crystal; space group; theory; result; measured
monoclinic Ni4Ir2Pt3; C2/m, monoclinic; r2SCAN meta-GGA; "Ni 3d partial density of states at the Fermi level per eV per Ni atom 1.13; Ir 5d partial density of states at the Fermi level per eV per Ir atom 0.90; Pt 5d partial density of states at the Fermi level per eV per Pt atom 0.55"; -
monoclinic Cu5Au6Sb; P2/m, monoclinic; r2SCAN meta-GGA; Fermi-level density of states 0.28 per eV per atom; -
orthorhombic VPdPt; Cmcm, orthorhombic; r2SCAN meta-GGA; θ_CW -573 K; -
orthorhombic LaAl; Cmcm, orthorhombic; r2SCAN meta-GGA; "C44 39.8 GPa; C55 28.4 GPa; C66 31.4 GPa"; -
LaAu3Zn; Pnma; r2SCAN meta-GGA; Fermi-level density of states 0.44 per eV per atom; -
tetragonal vanadium tetrafluoride (VF4); I4/mmm, tetragonal; r²SCAN+U+rVV10; formation energy -2.98 eV per atom; VF4 (P21/c): formation enthalpy = -335.4 kcal/mol (298 K)
orthorhombic La5SnBi2; Pbam, orthorhombic; r²SCAN+rVV10; formation energy -0.92 eV per atom; -
monoclinic Rb2NaCo(CN)6; P2_1/c, monoclinic; r2SCAN meta-GGA; "number of electrons in occupied 4p states per Rb atom 6.0; band center ε_4p − E_VBM of occupied Rb states -8.51 eV; number of electrons in occupied 3d states per Co atom 7.6; band center ε_3d − E_VBM of occupied Co states -1.53 eV; number of electrons in occupied 2p states per C atom 2.5; band center ε_2p − E_VBM of occupied C states -2.73 eV"; -
orthorhombic calcium selenogallate (CaGa2Se4); Fddd, orthorhombic; r2SCAN meta-GGA; "mean Bader charge on calcium atoms 1.56 e; mean Bader charge on gallium atoms 1.09 e; mean Bader charge on selenium atoms -0.93 e"; -
triclinic C14H26AuF6N10Ni2O4P; P-1, triclinic; r²SCAN+rVV10; "C24 0.7 GPa; C25 0.0 GPa; C26 2.0 GPa; C34 -2.8 GPa; C35 -2.2 GPa; C36 0.9 GPa"; -
orthorhombic Ba2Pt2Sn; Immm, orthorhombic; r2SCAN meta-GGA; "Im ε_inter at ħω = 0.5 eV 37; Im ε_inter at ħω = 0.75 eV 30; Im ε_inter at ħω = 1 eV 18; Im ε_inter at ħω = 1.25 eV 18; Im ε_inter at ħω = 1.5 eV 11; Im ε_inter at ħω = 2 eV 16"; -
cubic LiSrLaTeO6; F-43m, cubic; r2SCAN meta-GGA; "EFG tensor eigenvalue V_zz for Li 0.00 ×10²¹ V/m²; EFG tensor eigenvalue V_zz for Sr 0.00 ×10²¹ V/m²; EFG tensor eigenvalue V_zz for La 0.00 ×10²¹ V/m²; EFG tensor eigenvalue V_zz for Te 0.00 ×10²¹ V/m²; EFG tensor eigenvalue V_zz for O 7.88 ×10²¹ V/m²; EFG asymmetry parameter η at the O site 0.46"; -
trigonal NaTlIrF6; P-31c, trigonal; r2SCAN meta-GGA; "effective density of states at the valence band edge at 300 K 1.5e+20 per cm³; VB1–VB2 splitting in the spin channel of the VBM 0.02 eV; ΔE to VB top of opposite spin 0.25 eV"; -
LaSc2Mg; P4mm; r2SCAN meta-GGA; "bulk resistivity times mean free path along the axis where the product is largest 57.5 ×10⁻¹⁶ Ω m²; transport spin polarisation 20 %"; -
CePu2O4; Fd-3m; r²SCAN+U; "lightness in the CIE L*a*b* color space 50; redness (a*) 0.00; colour coordinate b* 7; metric chroma C*_ab 7"; -
TlCoF3; Pm-3m; r²SCAN+U; "band gap pressure coefficient -16.1 meV/GPa; calculated derivative of the band gap with respect to ln V 1.37 eV; calculated volume deformation potential of the minimum direct band gap 1.12 eV; relative change in magnetic moment per unit volumetric strain, (dM/M)/(dV/V) 0.06; bulk modulus B 85.3 GPa"; -
AgPbScF6; P-31c; r2SCAN meta-GGA; formation energy -2.97 eV per atom; -
monoclinic MnZn5; Cm, monoclinic; r2SCAN meta-GGA; average volume per atom 14.1 Å3/atom; -
perovskite MnVO3; Pnma; r²SCAN+U; θ_CW -78 K; Curie-Weiss temperature = -250 K (MnVO3 II, orthorhombic distorted perovskite, Curie-Weiss fit above 100 K)
tetragonal ordered BeSe0.5S0.5; P-4m2, tetragonal; r2SCAN meta-GGA; "average Bader volume per Be atom 2.1 Å3; average Bader volume per Se atom 30.7 Å3; average Bader volume per S atom 28.1 Å3"; -
CaY4Bi5; Immm; r²SCAN+rVV10; "C44 17.0 GPa; C55 55.6 GPa; C66 17.0 GPa"; -
orthorhombic Na2ZnGe; Cmcm, orthorhombic; r2SCAN meta-GGA; "Im ε_inter at ħω = 3 eV 14; Im ε_inter at ħω = 5 eV 4.9"; -
monoclinic RbAg2CuTe2; C2/m, monoclinic; r²SCAN+rVV10; calculated direct band gap with SOC 0.63 eV; -
monoclinic zinc pyrophosphate (Zn2P2O7); C2, monoclinic; r2SCAN meta-GGA; "hull distance 57 meV per atom; cohesive energy E_c 4.82 eV per atom; crystallographic density D_x 3.22 g/cm^3"; Zn2P2O7 (α, C2/c): density = 4.1 g/cm³ (directly measured density)
hexagonal YbRu3B2; P6/mmm, hexagonal; r2SCAN meta-GGA; "local magnetic moment on Yb 0.42 μB; local magnetic moment on Ru 0.14 μB"; -
rhombohedral NpSnCl6; R-3, rhombohedral; HSE06 hybrid DFT; calculated VBM–CBM gap 2.34 eV; -
orthorhombic Ag5CuSe4; Immm, orthorhombic; r2SCAN meta-GGA; "bare intraband plasma frequency ħω_p 3.79 eV; minimum Drude plasma frequency over polarization directions 2.53 eV; lowest plasmon frequency 1.76 eV; above-plasmon transparency window width 0.00 eV; solar absorptance α_s (opaque) 59 %; visible light transmission (VLT) through a 10 nm film 58 %"; -
Ba2ErNbO6; Fm-3m; r2SCAN meta-GGA; "mean Bader charge on barium atoms 1.59 e; mean Bader charge on erbium atoms 2.17 e; mean Bader charge on niobium atoms 2.87 e; mean Bader charge on oxygen atoms -1.37 e"; -
K2UI2Br4; C2/m; r²SCAN+U; "average Bader volume per K atom 24.2 Å3; average Bader volume per U atom 20.6 Å3; average Bader volume per I atom 55.5 Å3; average Bader volume per Br atom 43.0 Å3"; -
FeB-type titanium monoboride; -; r2SCAN meta-GGA; "Ti 3d partial density of states at the Fermi level per eV per Ti atom 0.81; B 2p partial density of states at the Fermi level per eV per B atom 0.068"; -
Ca2SiO4; P21/m; r2SCAN meta-GGA; "mean Bader charge on calcium atoms 1.61 e; mean Bader charge on silicon atoms 3.29 e; mean Bader charge on oxygen atoms -1.63 e"; -
high-temperature clinoenstatite (magnesium metasilicate); -; r2SCAN meta-GGA; average volume per atom 10.8 Å3/atom; MgSiO3 (Pbca): volume = 10.41 Å³/atom (diffraction)